Computed values

With r²SCAN, we obtain for a neutral Nb-on-Rh antisite in Nb2RhAl3 (P63/mmc) (36-atom cell) an average nearest-neighbor outward relaxation at the defect site of 0.118 Å and a maximum displacement of a host atom from its unrelaxed position of 0.126 Å.

With evGW0@r²SCAN, we obtain for InSbS2 (Cm) a theoretical band-gap energy of 0.6 eV.

With PET-MAD-S 1.6 (machine-learned potential), we obtain for Pd6Au5Ag (P2/m) a GH of 39.17 GPa, an E_VRH of 107.4 GPa, a VRH Poisson's ratio of 0.371, a speed of sound (longitudinal, polycrystalline) of 3.598 km s⁻¹, a shear sound speed (polycrystalline) of 1.631 km s⁻¹ and a Debye characteristic temperature from elastic data of 216.1 K.

Calculations on a (101) slab of Ba5Mg4In4 (C2/m) (14.1 Å thin film) with r²SCAN yield a ⟨dNN⟩ of 3.153 Å, a vertical distance between the film's topmost and bottommost nuclei of 13.06 Å and a minimum distance between any two atoms of 2.827 Å.

When BaV2P4O14 (P-1) is measured, a = 6.269, b = 7.864, c = 6.159 Å (on the paper's own axes). Calculations on BaV2P4O14 (P-1) with GGA-PBEsol yield an a-axis lattice constant of 6.155 Å, a b-axis length of 6.269 Å and a unit-cell parameter c of 7.892 Å.

With r²SCAN, we obtain for a (100) slab of Ti5Ge (Cmmm) (5.8 Å thin film) a surface energy per unit area of 1.8 J m⁻².

With DFT-LDA, we obtain for a (001) slab of MgY2 (Cmcm) (13.5 Å thin film) (remark: doubtful: it includes the strain energy of another functional's geometry) a surface energy per unit area of 1.1 J m⁻².

With r²SCAN, we obtain for TiNbTa4Ni2Al16 (Fmm2) an average distance between Nb and its 12 nearest neighbours of 2.797 Å.